* Cs4CrO4 (cesium chromium oxide) (space group C2/c): r²SCAN largest spin moment on one atom 1.850 μB
* rokühnite (H4FeO2Cl2), ε_biax = +1.5% in the (010) plane: GGA-PBEsol largest spin moment on one atom 3.274 μB, energy relative to the unstrained cell 0.615 meV/atom, mean in-plane stress, positive in tension 0.562 GPa
* NaCrVO5 (sodium chromium vanadium oxide) (space group Pmn2_1): r²SCAN largest spin moment on one atom 1.220 μB
* Lu4Mn3O10 (lutetium manganese oxide) (space group I4/mmm): PBE+U largest spin moment on one atom 4.100 μB
* Cu2SeSO8 (space group Amm2), -2% biaxial strain in the (001) plane: GGA-PBEsol largest spin moment on one atom 0.644 μB, energy relative to the unstrained cell 4.732 meV/atom, mean in-plane stress, positive in tension -3.014 GPa
* Rb3RuF6 (rubidium ruthenium fluoride) (space group I4/mmm): GGA-PBEsol largest spin moment on one atom 0.824 μB
* Mn-Pt-Pd compound Mn2PtPd (space group Pmmm), +3.6% axial strain along [100] at fixed cross-section: GGA-PBE largest spin moment on one atom 3.857 μB; vs expt.: unstrained Mn2PtPd (L1_0 (CuAu-I type), Pt/Pd disordered, P4/mmm): ordered moment 4.093 μB (for Mn, 296 K, neutron powder diffraction)
* Ge1 Mn1 O3 (space group R3c), at 10 GPa: PBEsol+U (remark: not the ground state) largest spin moment on one atom 4.623 μB; vs expt.: Ge1 Mn1 O3 (orthorhombic, Pbca) at ambient pressure: ordered moment 4.27 μB (for Mn, 1.1 K, Mn II site)